Calculated properties

formula	space group	case	method	result	lab value
ZnZr3N(011)	Cmcm	-	r²SCAN	surface formation energy 1.86 J m⁻²	-
Cu4Ni2Sr3P6	I4/mmm	-	r²SCAN	magnetization M 0.00 Bohr magnetons per atom	-
RhMo5V6	Immm	-	PBEsol+Gutzwiller	mass enhancement in the Gutzwiller approximation 1.08; Gutzwiller linear specific-heat coefficient γ per f.u. 17.8 mJ/(mol K²); RMS local magnetic moment along one axis on the most magnetic site (Gutzwiller approximation) 1.74 Bohr magnetons	-
Cd3Gd	P63/mmc	-	r²SCAN	shear elastic modulus 18 GPa; Young's modulus 48 GPa	-
Ho2CTe	R-3m	(10-14) surface	r2SCAN+rVV10	WF 3.70 eV	-
Cr2Ta2C3	R-3m	-	r²SCAN	largest atom-resolved magnetic moment 1.99 Bohr magnetons; magnetic polarization J 0.00 T; abs((N_↑ − N_↓)/(N_↑ + N_↓)) at E_F 0.00 %; energetic preference for ferromagnetism over the lowest-lying alternative ordering -129 meV per magnetic atom	-
Pb13Rh4Sr3(100)	Pm-3n	-	r²SCAN	surface formation energy 0.63 J m⁻²	-
MgMnTi2O6	R3	-	r²SCAN	volume 10.5 A^3/atom	-
antiperovskite Sr3PN(110)	Pm-3m	-	r²SCAN	surface formation energy 0.55 J m⁻²	-
GaFe8	R-3	-	r²SCAN	mass per unit volume 8.00 g/cm³; energy above the lowest-energy combination of other phases -3 meV per atom; energy of cohesion 4.52 eV/atom; N(E_F) 0.50 per eV per atom	-
SbAs (antimony arsenide)	R3m	-	r²SCAN	volume 26.7 A^3/atom	SbAs (R-3m): volume 25.35 Å³/atom (diffraction)
CF4 (tetrafluoromethane)	C2/c	-	r2SCAN+rVV10	formation enthalpy -2.03 eV/atom	-
AgAlTeSe	I212121	-	r²SCAN	formation enthalpy -0.57 eV/atom	-
SnZnCa	P63mc	-	r²SCAN	shear elastic modulus 41 GPa; Young's modulus 98 GPa	-
AlMg5Ca5KSi12O36	C2	-	r²SCAN	magnetization M 0.00 Bohr magnetons per atom	-
spinel MnFe2O4	Fd-3m	(310) surface	r2SCAN+U	surface formation energy 1.44 J m⁻²	-